crystal & space group & case & method & calculated energy gap [eV] & observed \\
\hline
SrHfSe₃ & Pm3̄m, #221 & - & PBE & 0.3 & - \\
ordered Ga₀.₈₇₅Al₀.₁₂₅N & Cm, #8 & -1.5% uniaxial strain along [010] & revPBE & 2.0 & - \\
ilmenite ZnSnO₃ & - & +3% biaxial strain in the (0001) plane, other dimensions held & HSE06 & 2.7 & unstrained ZnSnO3 (R-3): optical gap 3.7 eV (at an unstated temperature, by optical absorption) \\
TaNb₂VO₁₀ & Pm, #6 & - & HSEsol & 2.9 & - \\
Cu₂InAlO₄ & P3̄m1, #164 & - & GW (G₀W₀@PBE) & 1.8 & - \\
orthorhombic SnSe & Pnma, #62 & - & HSE06 & 1.1 & band gap 0.88 eV (B29) \\
HgPdSi2 & Cmcm & - & rev-vdW-DF2 & 0.0 & - \\
Al5PAs4 & R3m & +1% biaxial strain in the (0001) plane, other dimensions held & revTPSS & 1.5 & - \\
orthorhombic tridymite (SiO₂) & C222₁, #20 & - & WC & 5.6 & SiO2 (amorphous): band gap 8.9 eV (approximate) \\
TiNbN2 & P4/mmm & -2% uniaxial strain along [100] & rVV10 & 0.0 & - \\
HfSe2 & - & sheet, +2% biaxial strain in its plane & HSE06 & 1.5 & - \\
ordered Hf₀.₄Ti₀.₆N & I4/mmm, #139 & +0.75% uniaxial strain along [100] & PBEsol & 0.0 & - \\